Sr4MgFe3O12 (space group Im-3m)
functional: r2SCAN+U
L* (CIELAB colour): 59
colour parameter a*: -1
CIELAB yellow-blue coordinate b*: -19
C*ab: 19

CuScSnS3 (space group P2_1/m)
functional: r²SCAN
Bader volume averaged over Cu sites: 12.4 Å³
Bader volume averaged over Sc sites: 10.2 Å³
Bader volume averaged over Sn sites: 22.5 Å³
Bader volume averaged over S sites: 25.1 Å³

BaCeNiSe4 (space group P2_1/m)
functional: r2SCAN+rVV10
5d-projected local density of states at the Fermi level per eV per barium atom: 0.034
5d-projected local density of states at the Fermi level per eV per cerium atom: 0.036
4f-projected local density of states at the Fermi level per eV per cerium atom: 2.72
3d-projected local density of states at the Fermi level per eV per nickel atom: 0.35
4p-projected local density of states at the Fermi level per eV per selenium atom: 0.14

MnIn3Cl5 (space group I4/mcm)
functional: HSE
magnitude of the largest Mn magnetic moment within atomic spheres: 4.33 Bohr magnetons

K2Ti2O5 (space group C2/m)
functional: r²SCAN
effective mass of electrons: 2.90 mₑ

LuTeAt (space group Pmmn)
functional: HSE
calculated minimum vertical gap between the valence and conduction bands: 1.97 eV
calculated SOC-corrected band gap: 1.37 eV
calculated lowest direct energy gap with spin–orbit effects: 1.39 eV

Nd4B4O11F2 (space group C2/c)
functional: r²SCAN
K/G: 2.07
speed of sound (longitudinal): 6.40 km/s
speed of sound (transverse waves): 3.47 km/s
average acoustic velocity: 3.87 km/s
Debye temperature: 520 K
minimum phonon thermal conductivity: 1.5 W/m·K

CsKCuSb (space group Cmcm)
functional: r2SCAN+rVV10
electron effective mass along the c axis: 0.22 mₑ
electron effective mass me* along the a direction: 0.56 mₑ
me*[010]: 2.2 mₑ

Cu2ZnSi (space group R-3m)
functional: r²SCAN
DOS(EF): 0.24 per eV per atom

Li2HfS3 (space group C2/c)
functional: HSE
calculated minimum vertical gap between the valence and conduction bands: 2.33 eV
calculated SOC-corrected band gap: 2.21 eV
calculated lowest direct energy gap with spin–orbit effects: 2.34 eV

needle-like strontium hafnium selenide
functional: r2SCAN+rVV10 shifted to the HSE06 gap
index of refraction for a-polarized light (589 nm): 3.06
RI at 589 nm (along b): 3.49
refractive index n in the crystallographic c direction at λ = 589 nm: 3.06

LiTlS (space group P4/nmm)
functional: r2SCAN+rVV10 shifted to the HSE06 gap
calculated excess of the optical onset over the energy gap: 0.65 eV
photon energy at which the direct absorption coefficient reaches 10 μm⁻¹: 3.15 eV
direct absorption coefficient at 589 nm: 0.79 per μm
theoretical maximum power conversion efficiency of a 0.5 μm thick solar cell from direct absorption: 12.2 %

Mg5Pd6Bi (space group Cmmm)
functional: r²SCAN
ħω_p (intraband, unscreened): 5.25 eV
first (lowest) plasmon energy: 11.72 eV
plasmonic FOM (−Re ε/Im ε) at 633 nm: 0.73
percentage of solar radiation absorbed by an opaque slab: 31 %
luminous transmittance T_lum for a 10 nm thin film: 38 %
hyperbolic bandwidth: 0.00 eV

Ti12Zn3Sn (space group Pmmm)
functional: r²SCAN
shortest Ti–Ti bond length: 2.47 Å
NN Ti–Zn separation: 2.80 Å
NN Ti–Sn separation: 2.87 Å

C12H10Co2O11S2 (space group C2/c)
functional: r2SCAN+rVV10
μ_0M_s: 0.19 T

Au(AsF6)F (space group P2_1/c)
functional: r2SCAN+rVV10
effective mass of electrons: 4.80 mₑ

LiCe2PuS5 (space group Cmc21)
functional: r²SCAN
formation energy per atom: -2.15 eV per atom

CaPt2In5 (space group Immm)
functional: r²SCAN
real part ε1 of the complex permittivity for 633 nm light: -10
imaginary permittivity ε″ at 633 nm: 23

Ti4Fe2In5 (space group P2/m)
functional: r²SCAN
average Ti Bader charge: 1.17 e
average Fe Bader charge: -1.18 e
average In Bader charge: -0.46 e

LuTl3 (space group Pm-3m)
functional: r²SCAN
volume per atom: 25.8 A^3/atom
experiment: volume = 24.94 Å³/atom (diffraction)

Y4Ge3 (space group I-43d)
functional: r²SCAN
interband part of Im ε(ω) at a photon energy of 3 eV: 10
interband part of Im ε(ω) at a photon energy of 5 eV: 8.7

RbHBrF (space group Cm)
functional: HSE
calculated minimum vertical gap between the valence and conduction bands: 5.89 eV
calculated SOC-corrected band gap: 5.77 eV
calculated lowest direct energy gap with spin–orbit effects: 5.77 eV

La6AuAl2 (space group P-62m)
functional: r²SCAN
NN La–Au separation: 3.09 Å
NN La–Al separation: 3.37 Å

perovskite NaOsO3
functional: r²SCAN
elastic tensor component C44: 73.1 GPa
elastic tensor component C55: 155 GPa
elastic tensor component C66: 79.3 GPa

LaSc2Cu4Al (space group R-3m)
functional: r²SCAN
ħω_p (intraband, unscreened): 2.63 eV
minimum principal-axis bare plasma energy ħω_p,min: 2.45 eV
first (lowest) plasmon energy: 12.78 eV
plasmonic FOM (−Re ε/Im ε) at 633 nm: 0.81
percentage of solar radiation absorbed by an opaque slab: 39 %
luminous transmittance T_lum for a 10 nm thin film: 41 %

CuNiTe2 (space group P-4m2)
functional: r2SCAN+rVV10
DOS(EF): 0.72 per eV per atom

Zr5Ni4P4 (space group I4/m)
functional: r²SCAN
interband part of Im ε(ω) at a photon energy of 0.5 eV: 60
interband part of Im ε(ω) at a photon energy of 0.75 eV: 45
interband part of Im ε(ω) at a photon energy of 1 eV: 30
interband part of Im ε(ω) at a photon energy of 1.25 eV: 23
interband part of Im ε(ω) at a photon energy of 1.5 eV: 21
interband part of Im ε(ω) at a photon energy of 2 eV: 18

C17H11IN6 (space group Cc)
functional: HSE
calculated minimum vertical gap between the valence and conduction bands: 2.13 eV
calculated SOC-corrected band gap: 1.89 eV
calculated lowest direct energy gap with spin–orbit effects: 1.91 eV

BaGa4Te7 (space group Pmn2_1)
functional: r2SCAN+rVV10
occupation n_5p per Ba atom: 6.0
occupied Ba 5p band centre relative to the VBM: -13.71 eV
occupation n_4s per Ga atom: 1.1
occupied Ga 4s band centre relative to the VBM: -6.97 eV
occupation n_4p per Ga atom: 1.9
occupation n_5s per Te atom: 1.7

YRuSn2 (space group Cmcm)
functional: r²SCAN
occupation n_5p per Sn atom: 2.7
Sn 5p-band center vs. EF (occupied states): -3.20 eV

NiRh2PtAl4 (space group R-3m)
functional: r²SCAN
absolute value of the spin moment μS at the Ni site (SOC included): 0.23 Bohr magnetons

Ta2Nb7 (space group C2/m)
functional: r²SCAN
DOS at EF with SOC: 1.35 per eV per atom
atomization energy per atom with SOC: 6.61 eV per atom